LDA gives yttrium indium oxide (Y$_3$InO$_6$) (space group R3, No. 146) (remark: doubtful: it includes the strain energy of another functional's geometry) a formation energy of -3.38 eV per atom.
HSE06 predicts that intermetallic CaAu$_4$ZnIn (space group I$\bar{4}$m2, No. 119) has a calculated band gap of 0.00 eV.
PET-OMAD-S (machine-learned potential) predicts that Y2AgAu (space group Fm-3m) has a formation energy of -0.61 eV per atom.
HSE06 predicts that intermetallic AuCuCoSn (space group P3m1, No. 156) has a formation energy of 0.35 eV per atom.
HSE06 gives Ga$_3$AlPAs$_3$ (space group Amm2, No. 38) (biaxially strained by -0.75% in the (001) plane) a calculated band gap of 1.76 eV.
PBEsol predicts that MgZnS2 (space group P-4m2) (+2% biaxial strain in the (001) plane) has a lowest optical phonon at the zone centre (negative if imaginary) of 103.7 cm⁻¹, a mean electronic relative permittivity of 5.061, a long-wavelength refractive index (mean over directions) of 2.250 and a birefringence (extraordinary less ordinary index) of -0.054.
r2SCAN+rVV10 predicts that Be$_2$SnSiP$_4$ (space group I$\bar{4}$, No. 82) has a calculated smallest direct gap of 1.492 eV.
r2SCAN gives Ag2In2SeS3 (space group C2) a hole mass (harmonic mean over directions) of 0.309 m_e, a highest zone-centre vibration of the computed cell of 317.6 cm⁻¹ and an energy of mixing from AgInSe2 and AgInS2 in the I-42d structure of 1.739 meV/atom.
HSE06+D3(BJ) predicts that W2N3 (space group P63/mmc) has a volume of 10.7 Å³ per atom.
HISS+SOC gives Ga3AsSb2 (space group P3m1) a volume of 26.3 Å³ per atom.
r2SCAN gives monoclinic AlNbO$_4$ (remark: without LO-TO splitting) a highest zone-center phonon of 935 cm⁻¹.
PBEsol predicts that In$_2$GaAsSb$_2$ (space group P$\bar{4}$m2, No. 115) (under 2 GPa) has a volume of 29.3 Å³ per atom.
HSE03 predicts that indium aluminum oxide (In$_6$Al$_2$O) (space group Fm$\bar{3}$m, No. 225) (using the Sc$_6$Al$_2$O cell parameters) has a lowest optical phonon at the zone centre (negative if imaginary) of -51.13 cm⁻¹.
WC predicts that zirconium niobium nitride (Zr$_2$NbN$_3$) (space group P$\bar{3}$m1, No. 164) has a density of states within about 0.2 eV of the Fermi level of 0.363 states/eV per atom.
PBEsol gives NaCaLuH6 (space group P-6) (-0.5% biaxial strain in the (0001) plane) a static dielectric constant of 11.5.
r2SCAN gives wurtzite CdO (space group P63mc) an energy relative to the zinc blende structure of -14.45 meV/atom.
mBEEF predicts that B2NP (space group P-4m2) (+1.5% biaxial strain in the (110) plane) has an energy relative to the unstrained cell of 6.300 meV/atom and a mean in-plane stress, positive in tension of 8.223 GPa.
PBEsol predicts that Cu$_2$BiAlOSe$_3$ (space group P1, No. 1) (remark: doubtful: it relaxed to a cell whose proportions differ from the given one's by over 8%) has a hole mass (harmonic mean over directions) of 1.218 m_e, a shear modulus (Hill average) of 22.97 GPa, a Young's modulus (Hill average) of 62.14 GPa, a Poisson's ratio (Hill average) of 0.353 and a longitudinal speed of sound in a polycrystal of 3.971 km/s.
HSEsol predicts that 2H delafossite CuAlO$_2$ (biaxially strained by +1.6% in the (10$\bar{1}$0) plane) has a lowest optical phonon at the zone centre (negative if imaginary) of 79.68 cm⁻¹.
r2SCAN predicts that LuTe (space group P-6m2) has a volume of 27.8 Å³ per atom. When LuTe (Fm-3m) is measured, the volume is 26.48 Å³/atom (diffraction).
PBEsol gives intermetallic TiRhAl (space group P6$_3$/mmc, No. 194) (remark: without LO-TO splitting) a highest zone-center phonon of 337 cm⁻¹.
PBEsol predicts that intermetallic RuCo$_2$Al$_3$ (space group P4/mmm, No. 123) has a volume of 12.0 Å³ per atom.
r2SCAN+D3(BJ) gives Hf3Se2 (space group I4/mmm) a lowest optical phonon at the zone centre (negative if imaginary) of 73.57 cm⁻¹.
PBEsol predicts that calcite LuBO$_3$ has an elastic constant C44 of 69.22 GPa, a Poisson's ratio (Hill average) of 0.314, a longitudinal speed of sound in a polycrystal of 5.936 km/s, a transverse speed of sound in a polycrystal of 3.092 km/s and an elastic Debye temperature of 459.8 K.